First-principles data

Crystal, Space group, System, Method, Remark, Result, measured
marcasite-type RuAs2, Pnnm, -, HSE06 hybrid DFT, -, calculated energy band gap 1.0 eV, "band gap = 0.69 eV (powder, temperature-dependent resistivity)"
rhombohedral NaInO2, "R-3m, no. 166", -, PET-OMat-S (machine-learned potential), -, atomic volume 13 A^3/atom, -
tetragonal ordered Sn0.5Si0.5O2, "P-421m, no. 113", -, r2SCAN meta-GGA, -, formation energy -2.3 eV per atom, -
rhombohedral HfSiC2, "R3m, no. 160", -, PET-MAD-S 1.6 (machine-learned potential), -, atomic volume 13 A^3/atom, -
Li2NbBiO6, R-3, "(11-20) surface, 7.8 Å film", DFT (PBEsol), -, mean NN distance 1.934 Å; slab thickness between the outermost nuclei 7.124 Å; minimum atomic pair distance r_min 1.766 Å, -
Cd2YZn5O8, P1, far pair, DFT-LDA, -, calculated largest Eg near the Fermi energy 0.604 eV; calculated energy gap between occupied and unoccupied states 0.000 eV, -
(110)-oriented β-CsCl surface, -, 7.3 Å film, DFT (PBEsol), -, ionization potential (IP) 5.4 eV, CsCl (Pm-3m): ionisation energy = 7.71 eV (photoelectric threshold)
tetragonal ordered Mg0.5Zn0.5F2, "P-421m, no. 113", -, DFT (PBE), -, elastic tensor component C33 180.3 GPa; elastic tensor component C44 40.66 GPa; ν_VRH 0.313; longitudinal acoustic velocity (polycrystalline average) 6.228 km s⁻¹; isotropic aggregate VS 3.249 km s⁻¹; ΘD (elastic) 475.8 K, -
cubic CdS, "F-43m, no. 216", -, DFT (PBEsol), -, GH 17.39 GPa; VRH Young's modulus 47.71 GPa; elastic tensor component C11 74.48 GPa; elastic tensor component C12 55.67 GPa; elastic tensor component C44 26.23 GPa; ν_VRH 0.372, "CdS (P63mc): shear modulus = 15 GPa, Poisson's ratio = 0.364 (isotropic average of measured elastic constants); CdS (hexagonal, P63mc): Young's modulus = 42 GPa (293 K, polycrystal average from single-crystal data)"
LiAuCuIn, F-43m, "neutral Cu-on-Li antisite, 32-atom cell", DFT (PBEsol), -, DOS near EF (about ±0.4 eV) 0.274 states/eV per atom, -
karelianite (V2O3), -, "(0001) surface plane, 9.5 Å film", PBEsol+U, -, calculated energy band gap 0.0 eV, "bulk V2O3 (phase not stated): band gap = 0.6 eV (approximate, insulating phase below about 150 K)"
tetragonal VMoO5, "P4/n, no. 85", "freestanding sheet, 1 layer", vdW-DF-cx, -, work function Φ 5.4 eV, -
trigonal PtPd2, "P-3m1, no. 164", "Pd-site Ru (next to 12 Pd), 1 in 16", r2SCAN+rVV10, doubtful, DOS near EF (about ±0.4 eV) 1.480 states/eV per atom, -
(11-20)-oriented trigonal YAlInN3 surface, "P3m1, no. 156", 8.1 Å film, r2SCAN0, -, E_vac − E_CBM 2.2 eV, -
Co2PtPd, Pmmm, "(110) surface, 6.5 Å film", DFT (PBE), -, work function Φ 5.1 eV, -
cubic Ba2ZnTeO6, "Fm-3m, no. 225", -, DFT (PBE), doubtful, longitudinal acoustic velocity (polycrystalline average) 5.175 km s⁻¹; isotropic aggregate VS 2.743 km s⁻¹; ΘD (elastic) 373.9 K, -
wurtzite MgTe, P63mc, "(10-10) surface, 12.0 Å film", DFT (PBE), -, E_vac − E_CBM 3.4 eV, -
monoclinic MgSn3O4, "Cm, no. 8", "freestanding sheet, 1 layer", HSE06@PBE, -, calculated energy band gap 1.1 eV, -
(100)-oriented orthorhombic Bi2Se3 surface, "Pnma, no. 62", 17.5 Å film, PBE+D3(BJ), doubtful: it includes the strain energy of another functional's geometry, surface formation energy 0.3 J/m2, -
(010)-oriented monoclinic ordered In0.25Al0.75As surface, "Cm, no. 8", 8.2 Å film, DFT (PBEsol), -, E_vac − E_CBM 3.9 eV, -
trigonal ordered WS0.5Se1.5, "P3m1, no. 156", "W-site vanadium (next to 3 S and 3 Se), 1 in 8", r2SCAN+D3(BJ), -, ΔE_sub -0.4 eV, -
monoclinic ordered HfTe1.5S1.5, "Pm, no. 6", -, PET-MAD-S 1.6 (machine-learned potential), doubtful: it includes the strain energy of another functional's geometry, formation energy -1.0 eV per atom, -
(110)-oriented monoclinic TiW6 surface, "C2/m, no. 12", 13.0 Å film, r2SCAN meta-GGA, -, DOS near EF (about ±0.2 eV) 0.665 states/eV per atom, -
(001)-oriented monoclinic NiNbO4 surface, "P2/c, no. 13", 5.0 Å film, r2SCAN+rVV10, -, magnetic moment 0.2 μB/atom, -